According to DFT-HSE06, RbK4AuSb2 (No. 166) (remark: without LO-TO splitting) has a top zone-centre optical mode of 167 cm^-1. At the rVV10 level, Cd2MnI5Cl (Cm) (+1.5% uniaxial strain along [100]) (remark: without LO-TO splitting) shows a top zone-centre optical mode of 187 cm^-1. At the DFT-r2SCAN level, CsBeAs (C2/m) (remark: without LO-TO splitting) shows a top zone-centre optical mode of 623 cm^-1. At the DFT-r2SCAN level, Tl2TeCl2Br4 (I4/m) (remark: without LO-TO splitting) shows a top zone-centre optical mode of 260 cm^-1. According to DFT-PBEsol, V2Rh3 (No. 71) (at 12 GPa) (remark: without LO-TO splitting) has a top zone-centre optical mode of 281 cm^-1. According to PET-MAD-S 1.6+D3(BJ) (machine-learned potential), Fr2TlInBr6 (No. 225) (remark: without LO-TO splitting) has a top zone-centre optical mode of 171 cm^-1. According to PET-OMAD-S (machine-learned potential), Cu2ZnSnSe2Te2 (Fmm2) (remark: without LO-TO splitting) has a top zone-centre optical mode of 203 cm^-1. According to HSEsol, CsI2 (C2/m) (remark: without LO-TO splitting) has a top zone-centre optical mode of 171 cm^-1. At the DFT-PBEsol level, CaO (remark: without LO-TO splitting) shows a top zone-centre optical mode of 277 cm^-1. When it is measured, the highest zone-centre phonon is 311 cm⁻¹. According to PET-OMat-S (machine-learned potential), As3Se2 (R-3m) (remark: without LO-TO splitting) has a top zone-centre optical mode of 250 cm^-1. At the DFT-r2SCAN level, TiN (No. 194) (remark: without LO-TO splitting) shows a top zone-centre optical mode of 639 cm^-1. At the HSE06+D3(BJ) level, Ga5Al3TeSe7 (No. 156) (-1.5% biaxial strain in the (0001) plane) (remark: without LO-TO splitting) shows a top zone-centre optical mode of 479 cm^-1. At the DFT-HSE06 level, LaCuO (No. 129) (remark: without LO-TO splitting) shows a top zone-centre optical mode of 458 cm^-1. According to HSE12s, PdGa2 (No. 140) (remark: without LO-TO splitting) has a top zone-centre optical mode of 243 cm^-1. At the DFT-r2SCAN level, Cd5Hg2S6Se (No. 44) (+1% uniaxial strain along [100]) (remark: without LO-TO splitting) shows a top zone-centre optical mode of 283 cm^-1. At the DFT-HSE06 level, TiWAlC (No. 164) (remark: without LO-TO splitting) shows a top zone-centre optical mode of 702 cm^-1.